Computed values

At the rSCAN level, tetragonal ScCaSe2 [P4/mmm, tetragonal] shows a density of states N(E) averaged over approximately EF ± 0.2 eV of 0.420 states/eV per atom and an average electron speed at the Fermi level of 5.527 10⁵ m/s. According to DFT (PBEsol), tetragonal GaRhSr [P4/nmm, tetragonal] has a lowest zone-centre optic mode frequency (negative when imaginary) of 93.21 cm-1. According to DFT (PBEsol), monoclinic NbTaIn2O8 [P2, monoclinic] (+1.5% biaxial strain in (010), no Poisson relaxation) has a calculated minimum direct band gap of 3.386 eV. According to DFT (r2SCAN), tetragonal Mn3Nb2Ti [P4/mmm, tetragonal] (under uniaxial strain of -1% in the [100] direction) has a density of states N(E) averaged over approximately EF ± 0.2 eV of 0.529 states/eV per atom, a spin polarization ratio near the Fermi energy of -46.72 %, a max. atomic spin moment ms of 0.479 μ_B, a strain energy per atom of 1.601 meV per atom and a uniaxial stress (tension positive) of -3.626 GPa. At the DFT (LDA) level, delafossite LaCuO2 [R-3m] shows an orientationally averaged electronic relative permittivity εr,∞ of 4.816, a mean long-wavelength refractive index of 2.195 and a Δn (ne − no) of -0.091. Experiment gives MgSiO3 (enstatite, Pbca) a band gap of 8.8 eV (300 K, normal-incidence specular reflectance). At the r2SCAN+D3(BJ)-ATM level, MgSiO3 post-perovskite [Cmcm, orthorhombic] shows a calculated energy band gap of 6.12 eV. At the r2SCAN+D3(BJ) level, CS2 [C2/c] shows a volume per atom of 26.5 A^3/atom. Measurements on InN (P63mc) find a volume of 15.39 Å³/atom (diffraction). At the vdW-DF-cx level, InN [F-43m] shows a volume per atom of 16.0 A^3/atom.